EAM (force field) run on orthorhombic Al2Cu in Cmmm, No. 65 finished: volume = 15.2 Å³ per atom [experiment: Al2Cu (I4/mcm): volume 14.96 Å³/atom (diffraction)]
EAM (force field) run on WPd2Ag in P4/mmm, +1.5% biaxial strain in the (001) plane finished: volume = 16.5 Å³ per atom
SevenNet-l3i5 (machine-learned potential) run on Sc3Se2S in Cmcm finished: volume = 19.9 Å³ per atom
rVV10 run on orthorhombic CTe2 in Ibam, No. 72 (remark: without LO-TO splitting) finished: top optical phonon = 998 cm⁻¹
LDA run on orthorhombic In4S4TeSe in Imm2, No. 44, +3% shear strain between [010] and [001] finished: energy relative to the unstrained cell = 1.132 meV/atom, shear stress = 0.416 GPa
MS1 run on orthorhombic Al4As3Sb in Pmm2, No. 25, +1% biaxial strain in the (001) plane finished: volume = 25.0 Å³ per atom
r2SCAN+rVV10 run on orthorhombic PtCo4 in Immm, No. 71 finished: density of states within about 0.2 eV of the Fermi level = 0.780 states/eV per atom, spin polarisation near the Fermi level = -66.87 %, largest spin moment on one atom = 2.057 μB
HSE06 run on orthorhombic Rh2Pt in Cmcm, No. 63 finished: computed band gap = 0.00 eV
MN12-SX run on In3AlP2As2 in R3m finished: computed smallest direct gap = 0.827 eV
r²SCAN run on hexagonal InTlThF6 in P-6, No. 174 (remark: without LO-TO splitting) finished: top optical phonon = 441 cm⁻¹
vdW-DF-C09 run on rhombohedral Zn3RhCa2 in R-3m, No. 166 finished: energy of formation = -0.42 eV per atom
PBEsol run on rhombohedral Sc2Zn3O6 in R3m, No. 160 finished: static permittivity = 15.7